DFT results

CaSr2Cl6 [P4_2/mnm] by r2SCAN+rVV10 -> volume 31 Å³ per atom
Ti2Mn2IrPtAl2 [P-4m2] by DFT-r2SCAN -> volume 14 Å³ per atom
ZrCrS2Br2 [Pmm2] by r2SCAN+rVV10 -> volume 23 Å³ per atom
CrMgON [P4/mmm] by DFT-r2SCAN -> volume 9 Å³ per atom
BiAgCa2S4 [Fmm2] by DFT-r2SCAN -> volume 23 Å³ per atom
Pt2SrS4 [P2_1/m] by DFT-r2SCAN -> volume 22 Å³ per atom
RuMg3O6 [R-3] by DFT-r2SCAN -> volume 11 Å³ per atom
SnInNi2O6 [R3] by r2SCAN+U -> volume 11 Å³ per atom
LiBiSe2 [R-3m] by DFT-r2SCAN -> volume 24 Å³ per atom
Ca2IrSn2 [C2/m] by DFT-r2SCAN -> volume 25 Å³ per atom
Rb2GeOSe2 [P-1] by r2SCAN+rVV10 -> volume 30 Å³ per atom
magnesium monoxide [P3m1] by DFT-r2SCAN -> volume 12 Å³ per atom; vs measured: MgO (Fm-3m): volume 9.34 Å³/atom (300 K, diffraction)